Computed values

We ran r2SCAN+rVV10 on a (110)-oriented surface of Ag2HgSnTe2S2 (C2, #5) and found that its surface energy is 0.40 J/m2.

We ran r2SCAN on NaGaSe2 (Pna2_1, #33) and found that its bulk modulus is 25 GPa.

When ZnPdF6 (R-3, #148) is calculated with HSE06, the calculated band gap is 3.87 eV.

When a native O interstitial (O_i) in Lu2Mo3O12 (lutetium molybdate) (Pbcn, #60) is calculated with r2SCAN, the binding energy of one added O atom is -1.14 eV, the volume that one added O atom takes up is 2.2 Å³ and the change of the cell's net moment with one O atom added is 0.00 μB.

When a (001)-oriented surface of HoNi5Zn7 (Imm2, #44) (no spin) is calculated with r2SCAN, the surface energy is 1.45 J/m2.

When Cd3Te2S (Cc, #9) is calculated with r2SCAN+rVV10, the density is 5.56 g/cm³, the energy above competing phases is 18 meV/atom and the cohesive energy is 2.60 eV/atom.

We ran r2SCAN on a (100)-oriented surface of Fe5Co4Ge (C2/m, #12) and found that its surface energy is 2.28 J/m2.

We ran the study of a defect (r2SCAN, against HSE06's band edges) on the P interstitial (P_i) in SnTaO3 (C2, #5) and found that its defect's formation energy in mid-gap, under the growth that favours it is 0.82 eV and its interstitial's formation energy in mid-gap, from its element is -0.58 eV.

We ran r2SCAN on BiZr4Te3 (P-6m2) and found that its net moment is 0.00 μB/atom.

We ran r2SCAN+U+rVV10 on V6O13 (hexavanadium tridecaoxide) (C2/m, #12) and found that its volume is 11.4 Å³/atom. Experiment gives V6O13 (C2/m) a volume of 11.49 Å³/atom (diffraction).

We ran r2SCAN on Li2AgSn (F-43m) and found that its density is 5.70 g/cm³, its energy above competing phases is -28 meV/atom, its cohesive energy is 2.69 eV/atom and its states at Fermi level is 0.26 per eV per atom.

We ran r2SCAN on Hf4TiC5 (I4/m, #87) and found that its energy of formation is -1.04 eV/atom.

When Ho2Mn2O7 (Fd-3m) is calculated with r2SCAN+rVV10, the density is 7.68 g/cm³ and the energy above competing phases is -63 meV/atom.

We ran r2SCAN on a (111)-oriented surface of Ca2NbO4 (Pbam, #55) and found that its surface energy is 0.97 J/m2.

We ran r2SCAN on a (170)-oriented surface of GdNiGa2 (Cmcm, #63) and found that its surface energy is 1.33 J/m2.

When Sc16Mo7TeO48 (Fmmm, #69) is calculated with r2SCANh, the calculated band gap is 2.99 eV.

When a (113)-oriented surface of Pd15PtBi4 (P4/mmm, #123) is calculated with r2SCAN, the surface energy is 1.16 J/m2.

We ran HSE06 on LiScO2 (lithium scandium oxide) (I4_1/amd, #141) and found that its energy of formation is -3.13 eV/atom.

When Ag2HgSnTeSe3 (P1) is calculated with HSE06, the calculated band gap is 0.79 eV.

When ScZn8In7P8S8 (P1) is calculated with HSE06, the calculated band gap is 1.90 eV.

We ran r2SCAN on tetragonal spinel Cu2GeO4 and found that its bulk modulus is 108 GPa.

When ScMo2O6 (P42/mnm) is calculated with HSE06, the energy of formation is -2.36 eV/atom.

When Fe2AlO6 (P321) is calculated with r2SCAN, the shear modulus is 113 GPa and the Young's modulus is 286 GPa.

We ran r2SCAN+rVV10 on KScTe2 (R-3m, #166) (remark: no self-trapped carrier was found) and found that its hole self-trapping energy is 0.00 eV.

When AcNi2Ge (R-3m, #166) is calculated with r2SCAN, the volume is 19.1 Å³/atom.

When white elemental phosphorus (P-1, #2) is calculated with r2SCAN+rVV10, the shear modulus is 5 GPa and the Young's modulus is 12 GPa. Measurements on P (plastic crystal phase) find a shear modulus of 1.8 GPa. Measurements on P (white, I-43m) find a Young's modulus of 4.61 GPa.

We ran OFR2 on Fe5Co3 (Im-3m, #229) and found that its largest atomic moment is 2.80 μB, its magnetisation is 2.43 T, its size of the spin polarisation at Fermi level is 5 % and its lead of parallel spins over the best other order is 171 meV per magnetic atom.

We ran rev-vdW-DF2 on AlAsO3 (aluminium arsenite) (R-3, #148) and found that its net moment is 0.00 μB/atom.

When Zn3Al2Te6 (R3, #146) is calculated with DD-r2SCANH with spin-orbit coupling, the calculated band gap is 2.55 eV.

We ran r2SCAN on a (111)-oriented surface of HfZr4O (C2/c, #15) and found that its surface energy is 1.94 J/m2.

We ran r2SCAN+rVV10 on Ag2HgS2 (C2/m, #12) and found that its shear modulus is 11 GPa and its Young's modulus is 29 GPa.

We ran r2SCAN+rVV10 on KGaSb4 (Pnma, #62) and found that its energy of formation is -0.31 eV/atom.